{"formula": "Rb2SBr3I3", "sg": "R3m, #160", "case": "shear strain of +1.5% between the [0001] and [1-100] directions", "xc": "PBEsol", "mean NN distance [angstrom]": 2.844, "shortest I nearest-neighbour distance [angstrom]": 2.668, "largest I–ligand distance in the first coordination shell [angstrom]": 2.668}
{"formula": "wurtzite InSb", "case": "(0001) in-plane biaxial strain of -1.5%", "xc": "PBEsol", "unit-cell edge length a [angstrom]": 4.531, "c [angstrom]": 7.630, "volumetric mass density [g/cc]": 5.793, "mean NN distance [angstrom]": 2.797, "shortest In nearest-neighbour distance [angstrom]": 2.797, "largest In–ligand distance in the first coordination shell [angstrom]": 2.824, "experimental value": "InSb (P63mc): a = 4.571, c = 7.522 Å (nanostructure, X-ray diffraction); unstrained InSb (F-43m): density = 5.78 g/cm³ (300 K)"}